{"compound": "PdNi3B2", "space_group": "Fmm2, #42", "system": "uniaxial strain ε = +2% along [100]", "method": "PBEsol", "mean density of states in a window of roughly ±0.2 eV centred on EF [states/eV per atom]": 0.554, "ΔE vs. the undeformed cell [meV atom⁻¹]": 2.715, "stress along the uniaxial loading direction (positive for tension) [GPa]": 4.899}
{"compound": "B19 VPt", "space_group": "Pmma, #51", "system": "uniaxial strain ε = +1.2% along [100]", "method": "PBEsol", "remark": "doubtful: the average over energy may be far from the value at the Fermi level itself, and can even change the other way", "mean density of states in a window of roughly ±0.2 eV centred on EF [states/eV per atom]": 0.987}
{"compound": "ZrAuCuIn", "space_group": "F-43m", "method": "PBEsol", "mean density of states in a window of roughly ±0.2 eV centred on EF [states/eV per atom]": 0.369}
{"compound": "Mg5Pd4Ni", "space_group": "P4/mmm, #123", "method": "LDA", "remark": "doubtful", "mean density of states in a window of roughly ±0.2 eV centred on EF [states/eV per atom]": 0.340}
{"compound": "Co2Pt5Ni3", "space_group": "C2/m, #12", "system": "-0.8% biaxial strain parallel to (001)", "method": "r²SCAN-L", "mean density of states in a window of roughly ±0.2 eV centred on EF [states/eV per atom]": 1.058, "DOS spin polarization near EF [%]": -58.51, "largest single-site spin moment (m_max) [Bohr magnetons]": 1.948}
{"compound": "ordered Sc3Al0.5Ga0.5O", "space_group": "Fmmm, #69", "system": "uniaxial strain ε = -1% along [010]", "method": "HSE06", "mean density of states in a window of roughly ±0.2 eV centred on EF [states/eV per atom]": 0.406, "ΔE vs. the undeformed cell [meV atom⁻¹]": 1.031, "stress along the uniaxial loading direction (positive for tension) [GPa]": -2.021}
{"compound": "Ge2MoTe4", "space_group": "C2/m, #12", "method": "LDA", "remark": "doubtful: it relaxed to a cell whose proportions differ from the given one's by over 8%", "mean density of states in a window of roughly ±0.2 eV centred on EF [states/eV per atom]": 0.534}
{"compound": "BiFeO3", "space_group": "R3c", "experimental value": "ordered moment = 3.9 μB (for Fe, give or take 0.2, including the spin that spreads onto neighbouring oxygen, at 5 K, by inelastic neutron scattering, on a single crystal)", "method": "PBEsol+SOC", "remark": "not the ground state", "mean density of states in a window of roughly ±0.2 eV centred on EF [states/eV per atom]": 0.632, "largest single-site spin moment (m_max) [Bohr magnetons]": 2.782, "largest orbital moment magnitude on any atom [Bohr magnetons]": 0.056}
{"compound": "ZrNiGe", "space_group": "P4/nmm", "system": "at 10 GPa", "method": "optPBE-vdW", "mean density of states in a window of roughly ±0.2 eV centred on EF [states/eV per atom]": 0.486}
{"compound": "Ag7Cu", "space_group": "P4/mmm, #123", "method": "r2SCAN", "mean density of states in a window of roughly ±0.2 eV centred on EF [states/eV per atom]": 0.265}
{"compound": "PtAuO2", "space_group": "P2/m, #10", "method": "r2SCAN", "mean density of states in a window of roughly ±0.2 eV centred on EF [states/eV per atom]": 0.348}
{"compound": "orthorhombic RhGe", "system": "+0.75% shear, axes [010] and [001]", "method": "PBEsol", "mean density of states in a window of roughly ±0.2 eV centred on EF [states/eV per atom]": 0.451, "ΔE vs. the undeformed cell [meV atom⁻¹]": 0.214, "shearing stress [GPa]": 0.618}
{"compound": "RuRh2CoAl4", "space_group": "R-3m", "method": "LDA", "mean density of states in a window of roughly ±0.2 eV centred on EF [states/eV per atom]": 0.196}
{"compound": "Cu3BiS4", "space_group": "P-43m, #215", "method": "r²SCAN-L", "mean density of states in a window of roughly ±0.2 eV centred on EF [states/eV per atom]": 0.697}
{"compound": "Ir6Ge2Si", "space_group": "P-62m", "system": "on the lattice of Ni6Ge2Si", "method": "AM05", "mean density of states in a window of roughly ±0.2 eV centred on EF [states/eV per atom]": 0.943}
{"compound": "Ti2NbN3", "space_group": "Immm, #71", "method": "r2SCAN", "mean density of states in a window of roughly ±0.2 eV centred on EF [states/eV per atom]": 0.419}
{"compound": "ordered HgMnS0.5Te1.5", "space_group": "Pmmm, #47", "method": "optB88-vdW", "mean density of states in a window of roughly ±0.2 eV centred on EF [states/eV per atom]": 0.409, "DOS spin polarization near EF [%]": 26.76, "largest single-site spin moment (m_max) [Bohr magnetons]": 4.297}
{"compound": "Ir2AlGa", "space_group": "Fm-3m", "method": "PBEsol", "remark": "doubtful: the average over energy may be far from the value at the Fermi level itself, and can even change the other way", "mean density of states in a window of roughly ±0.2 eV centred on EF [states/eV per atom]": 0.428, "average electron speed at the Fermi level [10⁵ m/s]": 3.642}
{"compound": "Pb7Bi2", "space_group": "P-31m, #162", "method": "PBEsol", "remark": "doubtful: the k-mesh, or the interpolation on it, may be too coarse", "mean density of states in a window of roughly ±0.2 eV centred on EF [states/eV per atom]": 0.605}
{"compound": "CoPd5", "space_group": "Cmmm, #65", "system": "at p = 7.5 GPa", "method": "LDA (VWN)", "mean density of states in a window of roughly ±0.2 eV centred on EF [states/eV per atom]": 1.465, "DOS spin polarization near EF [%]": -50.90, "largest single-site spin moment (m_max) [Bohr magnetons]": 2.101}
{"compound": "ZrRhAgSn", "space_group": "F-43m, #216", "method": "BLYP", "mean density of states in a window of roughly ±0.2 eV centred on EF [states/eV per atom]": 0.382, "average electron speed at the Fermi level [10⁵ m/s]": 2.877}
{"compound": "Cr2Ru", "space_group": "Fd-3m, #227", "method": "PBEsol", "mean density of states in a window of roughly ±0.2 eV centred on EF [states/eV per atom]": 0.766}
{"compound": "Li3NiH6", "space_group": "C2/m, #12", "system": "lattice parameters set to Li3RhH6 values", "method": "vdW-DF2", "mean density of states in a window of roughly ±0.2 eV centred on EF [states/eV per atom]": 0.270}
{"compound": "MnNiAl2", "space_group": "P4/mmm, #123", "method": "LDA", "mean density of states in a window of roughly ±0.2 eV centred on EF [states/eV per atom]": 0.503, "average electron speed at the Fermi level [10⁵ m/s]": 3.982, "DOS spin polarization near EF [%]": -22.42, "largest single-site spin moment (m_max) [Bohr magnetons]": 2.209}
{"compound": "MnFe", "space_group": "P-6m2, #187", "system": "ordered P-6m2 structure with 64% unlike-atom pairs", "method": "HSE06", "mean density of states in a window of roughly ±0.2 eV centred on EF [states/eV per atom]": 0.345, "DOS spin polarization near EF [%]": -33.87, "largest single-site spin moment (m_max) [Bohr magnetons]": 3.902}
{"compound": "TaW6Co", "space_group": "P4/mmm, #123", "method": "PBEsol", "mean density of states in a window of roughly ±0.2 eV centred on EF [states/eV per atom]": 0.698, "DOS spin polarization near EF [%]": -17.46, "arithmetic mean of the Voigt and Reuss shear moduli [GPa]": 115.3, "E_VRH [GPa]": 305.5, "second-order elastic constant C11 [GPa]": 455.7, "second-order elastic constant C12 [GPa]": 193.9}
{"compound": "CsRbNbCl4Br2", "space_group": "I-4m2", "system": "-3% uniaxial strain along [001]", "method": "LDA", "mean density of states in a window of roughly ±0.2 eV centred on EF [states/eV per atom]": 1.151}
{"compound": "TaSi3CGe3", "space_group": "P3m1, #156", "method": "HSE06", "mean density of states in a window of roughly ±0.2 eV centred on EF [states/eV per atom]": 0.212}
{"compound": "Gd4BiSbC4", "space_group": "P4/mmm, #123", "method": "BEEF-vdW", "mean density of states in a window of roughly ±0.2 eV centred on EF [states/eV per atom]": 0.351, "DOS spin polarization near EF [%]": -8.72, "largest single-site spin moment (m_max) [Bohr magnetons]": 6.740}
{"compound": "TaPtNi2Al4", "space_group": "R3m", "method": "r2SCAN", "mean density of states in a window of roughly ±0.2 eV centred on EF [states/eV per atom]": 0.286}
{"compound": "CaCuFeGe2", "space_group": "I-4m2, #119", "system": "+2.4% biaxial strain parallel to (001)", "method": "HSE06", "remark": "not the ground state", "mean density of states in a window of roughly ±0.2 eV centred on EF [states/eV per atom]": 0.194, "DOS spin polarization near EF [%]": 24.65, "largest single-site spin moment (m_max) [Bohr magnetons]": 3.045}
{"compound": "Ba2PtNiO6", "space_group": "Fm-3m, #225", "method": "AM05", "mean density of states in a window of roughly ±0.2 eV centred on EF [states/eV per atom]": 0.791, "DOS spin polarization near EF [%]": -72.49, "largest single-site spin moment (m_max) [Bohr magnetons]": 1.585}